First-principles data

According to PBE, Cu2NF (P-4m2) (remark: doubtful: it includes the strain energy of another functional's geometry) has a ΔHf of -0.06 eV/atom.
According to r2SCAN, Sr2FeB2O6 (P21/c) has a maximum site-projected spin moment of 3.650 Bohr magnetons.
At the PBEsol level, bismuth manganite (R3c) (fixed BiNiO3 cell) (remark: doubtful) shows a spin polarization P close to the Fermi level of -3.61 %.
At the SevenNet-l3i5 (machine-learned potential) level, InGaAlN3 (P3m1) (remark: without LO-TO splitting) shows a maximum zone-center phonon frequency (no LO-TO splitting) of 708 cm-1.
According to PBEsol, Pt2Mo-type VNi2 ((010) plane strained biaxially by +0.75%) has a calculated bandgap of 0.00 eV.
At the PBE+U level, V7FeO12 (Cm) shows a cell volume per atom of 10.8 Å^3/atom.
At the r2SCAN level, TaW5N6 (C2/m) (remark: doubtful: it includes the strain energy of another functional's geometry) shows a ΔHf of -0.38 eV/atom.
At the PET-MAD-S 1.6+D3(BJ) (machine-learned potential) level, zinc-blende indium(III) phosphide (-1% strain applied along the [111] axis) shows a strain-induced change in total energy of 0.757 meV atom⁻¹ and a uniaxial stress (+ tensile, − compressive) of -0.987 GPa.
According to PET-MAD-S 1.6 (machine-learned potential), GaAlAs2 (P3m1) has a VRH shear modulus G of 40.07 GPa, a VRH Young's modulus of 100.3 GPa, an elastic stiffness coefficient c11 of 126.7 GPa, an elastic stiffness coefficient c12 of 44.73 GPa, an elastic stiffness coefficient c13 of 29.12 GPa and an elastic stiffness coefficient c33 of 146.7 GPa.
At the MACE-MPA-0 (machine-learned potential) level, Tl3SbO3 (R3m) shows a cell volume per atom of 24.2 Å^3/atom.
According to r2SCAN+rVV10, Pb2Si4C5Ge (P3m1) has a cell volume per atom of 14.4 Å^3/atom.
According to PET-OMat-S (machine-learned potential), Fe5Cu4Pt (P4/mmm) has an incompressibility of 159 GPa.
At the HSE06@PBE level, CdS (P63mc) shows a calculated minimum vertical band gap of 2.063 eV. Experiment gives CdS (zincblende, F-43m) a band gap of 2.4 eV (300 K, direct).
According to PBEsol, Hf2ZrTiSi4 (Pm) has an electronic DOS in a window of about ±0.2 eV centered on the Fermi energy of 0.261 states/eV per atom.
According to MACE-MPA-0 (machine-learned potential), CoNiSi (P3m1) has a cell volume per atom of 10.7 Å^3/atom.
At the PBE level, Zn2SeTe (P3m1) shows an a of 4.212 Å, a unit-cell parameter c of 6.915 Å, a density of 5.273 g/cm^3, an average nearest-neighbor distance ⟨dNN⟩ of 2.536 Å, a minimum distance from Te to its nearest neighbors of 2.626 Å and a first-shell Te bond distance (max.) of 2.677 Å.
At the PBEsol level, macedonite (lead titanium oxide) (remark: doubtful) shows an εs of 77.5. In experiments on PbTiO3 (P4mm), the static permittivity is 190 (298 K).
At the PBEsol level, CaHfNi4Si4 (C2/m) (-1% strain applied along the [100] axis) shows an a of 10.14 Å, a unit cell dimension b of 3.847 Å, a unit-cell parameter c of 7.695 Å, a density of 6.744 g/cm^3, an average nearest-neighbor distance ⟨dNN⟩ of 2.376 Å and a minimum distance from Ni to its nearest neighbors of 2.221 Å.
At the r2SCAN level, FeGeSi (Ima2) (spins ferromagnetic) shows an electronic DOS in a window of about ±0.4 eV centered on the Fermi energy of 0.331 states/eV per atom, a spin polarization P close to the Fermi level of -15.22 % and a maximum site-projected spin moment of 1.440 Bohr magnetons.
At the LDA level, Ba2ZrTiO6 (P4/mmm) (+2.4% uniaxial strain along [100]) shows a cell volume per atom of 13.5 Å^3/atom.
According to HSE06, Pb2Zn2Se3Te (Pm) (fixed Cd2Zn2Se3Te cell) (remark: doubtful: the step to a band edge, which was taken from another method's bands, may not hold here) has a calculated bandgap of 0.62 eV.
At the PET-OMAD-S (machine-learned potential) level, B2 W0.5Mo0.5 shows a cell volume per atom of 15.5 Å^3/atom.
At the WC level, Mo6Co7 (R-3m) (-0.8% biaxial strain in the (0001) plane) shows a total magnetic moment per atom of 0.12 μB per atom.
At the CHGNet 0.3.0 (machine-learned potential) level, bcc molybdenum shows a cell volume per atom of 15.9 Å^3/atom. In the lab, it shows a volume of 15.59 Å³/atom (diffraction).
According to BLYP, Rb3As5O9 (P31m) has a mh* (harmonic average over directions) of 1.984 m_e.
At the LDA level, BaCaVO4 (I4mm) (fixed SrCaVO4 cell) shows an electronic DOS in a window of about ±0.2 eV centered on the Fermi energy of 0.328 states/eV per atom and a maximum site-projected spin moment of 0.514 Bohr magnetons.
According to PBEsol, NaBiPI (R3m) (remark: doubtful) has an electron effective mass of 0.28 m_e.
At the rev-vdW-DF2 level, GeBi4Te7 (P-3m1) shows an a of 4.390 Å, a unit-cell parameter c of 23.95 Å, a density of 7.487 g/cm^3 and an average nearest-neighbor distance ⟨dNN⟩ of 3.081 Å. In experiments on GeBi4Te7 (P-3m1), a = 4.352 Å (hexagonal) and the density is 7.61 g/cm³ (hexagonal).
At the MACE-MPA-0 (machine-learned potential) level, copper gallium oxide (P3m1) shows a VRH shear modulus G of 15.87 GPa, a VRH Young's modulus of 41.97 GPa, an elastic stiffness coefficient c11 of 100.8 GPa, an elastic stiffness coefficient c12 of 56.00 GPa, an elastic stiffness coefficient c13 of 15.16 GPa and an elastic stiffness coefficient c33 of 39.26 GPa.
At the LDA level, B3N2P (Cm) (+1.2% strain applied along the [010] axis) shows an electron effective mass of 0.47 m_e.
According to PET-OMat-S+D3(BJ) (machine-learned potential), ZrPtSi (F-43m) (on the lattice of TiPtSi) has a VRH shear modulus G of 83.35 GPa, a VRH Young's modulus of 226.0 GPa, an elastic stiffness coefficient c11 of 361.4 GPa, an elastic stiffness coefficient c12 of 211.6 GPa, an elastic stiffness coefficient c44 of 89.50 GPa and a VRH Poisson's ratio of 0.356.
According to r2SCAN, Cs4CdNi3F12 (R-3m) ((0001) plane strained biaxially by +1.2%) has a cell volume per atom of 16.9 Å^3/atom. In experiments on unstrained Cs4CdNi3F12 (R-3m), the volume is 16.70 Å³/atom (diffraction).